Calculated properties

inverse perovskite PbBa<sub>3</sub>O was studied in r2SCAN+rVV10, where its enthalpy of formation equals -1.65 eV atom⁻¹.

LaOs2B2 [Fddd] was studied in r2SCAN+rVV10, where its volume per atom equals 15.3 Å³ per atom.

Within PET-OMat, on slabs that it relaxed and DFT didn't, rhombohedral TlKO<sub>2</sub> [R-3m] (face: (0 0 1)) is found to have a weighted surface energy of the Wulff shape (slabs relaxed by MLIP only) of 0.28 J m⁻², a surface area contribution of the main facet family to the equilibrium morphology (slabs optimised with an ML potential alone) of 100 %, an equilibrium morphology flatness (slabs optimized with a machine-learning force field alone) of 1, an equilibrium morphology elongation from slabs optimized solely with a machine-learned force field of 1.08, a Wulff particle sphericity Ψ (slabs relaxed by MLFF only) of 0.80 and a {001} facet fraction in the Wulff construction (MLIP-relaxed slabs, no DFT relaxation) of 0.0 %.

A (102)-oriented surface of tetragonal Sn<sub>3</sub>Li [I4/mmm] was studied in r2SCAN+rVV10, where its E<sub>vac</sub> − E<sub>F</sub> equals 3.96 eV.

orthorhombic RhCeSi<sub>2</sub> [Cmcm] was studied in r2SCAN+rVV10, where its enthalpy of formation equals -0.97 eV atom⁻¹.

tetragonal Mg<sub>2</sub>LaGe<sub>2</sub> [P4/mmm] was studied in r2SCAN, where its volume per atom equals 22.4 Å³ per atom.

The (112) surface of Lu2Ir2Ga [Immm] was studied in r2SCAN, where its E<sub>vac</sub> − E<sub>F</sub> equals 3.76 eV.

Within r2SCAN, Ga27As26N [F-43m] is found to have a bulk modulus B<sub>0</sub> of 74 GPa.

Within r2SCAN, a (111)-oriented surface of cubic Ni<sub>2</sub>LiSi [Fm-3m] (nonmagnetic calculation) is found to have a γ<sub>surf</sub> of 1.50 J m⁻².

The (001) surface of Mg26CoO27 [Fm-3m] was studied in r2SCAN, where its ionization energy equals 3.58 eV.

Within r2SCAN+rVV10, a (211)-oriented surface of cubic ZnCu<sub>2</sub>Zr [Fm-3m] is found to have an E<sub>vac</sub> − E<sub>F</sub> of 4.12 eV.

Within LDA, orthorhombic AuSc<sub>2</sub> [Pnma] is found to have a volume per atom of 20.0 Å³ per atom.

Within r2SCAN, a (001)-oriented surface of orthorhombic AlIr<sub>2</sub>Lu<sub>2</sub> [Immm] is found to have an E<sub>vac</sub> − E<sub>F</sub> of 2.80 eV.

A (110)-oriented surface of cubic AlHfAu<sub>2</sub> [Fm-3m] was studied in r2SCAN+rVV10, where its E<sub>vac</sub> − E<sub>F</sub> equals 4.71 eV.

Within r2SCAN, monoclinic Ga<sub>2</sub>O<sub>3</sub> is found to have a volume per atom of 10.5 Å³ per atom. Experiment gives it a volume of 10.44 Å³/atom (273 K, diffraction).

Within r2SCANh, trigonal Ga<sub>15</sub>SbN<sub>16</sub> [P3m1] is found to have a calculated bandgap of 1.61 eV.

BiPO4 [P21/m] was studied in r2SCAN, where its elongation of the crystal's equilibrium form equals 1.04, its flatness of the crystal's equilibrium form equals 1.16, its proportion of the equilibrium particle surface occupied by the dominant facet type equals 37 %, its surface energy weighted by Wulff facet area fractions equals 0.49 J m⁻², its formation energy of a 5 nm nanoparticle equals -2.029 eV atom⁻¹ and its degree of sphericity of the equilibrium crystal habit equals 0.80.

trigonal GaLuCl [P-3m1] was studied in r2SCAN+rVV10, where its calculated density equals 6.83 g/cc, its energy relative to the most stable decomposition products equals 55 meV/atom, its energy of cohesion equals 4.47 eV atom⁻¹ and its density of states at the Fermi energy equals 0.08 per eV per atom.

A (021)-oriented surface of orthorhombic In<sub>2</sub>RhLa [Cmcm] was studied in r2SCAN+rVV10, where its E<sub>vac</sub> − E<sub>F</sub> equals 3.60 eV.

Within r2SCAN, a (013)-oriented surface of orthorhombic AlIr<sub>2</sub>Y<sub>2</sub> [Immm] is found to have an E<sub>vac</sub> − E<sub>F</sub> of 3.54 eV.

A (110)-oriented surface of tetragonal Au<sub>2</sub>Sc [I4/mmm] was studied in r2SCAN, where its γ<sub>surf</sub> equals 1.20 J m⁻².

tetragonal Ga<sub>2</sub>Mg<sub>2</sub>La [P4/mmm] was studied in r2SCAN, where its volume per atom equals 23.1 Å³ per atom.

Within r2SCAN, orthorhombic Ta<sub>3</sub>YO<sub>9</sub> [Pmc2<sub>1</sub>] is found to have an enthalpy of formation of -3.30 eV atom⁻¹.

A (001)-oriented surface of tetragonal Co<sub>2</sub>CaGe<sub>2</sub> [I4/mmm] (alternative termination, non-spin-polarized) was studied in r2SCAN+rVV10, where its E<sub>vac</sub> − E<sub>F</sub> equals 2.13 eV.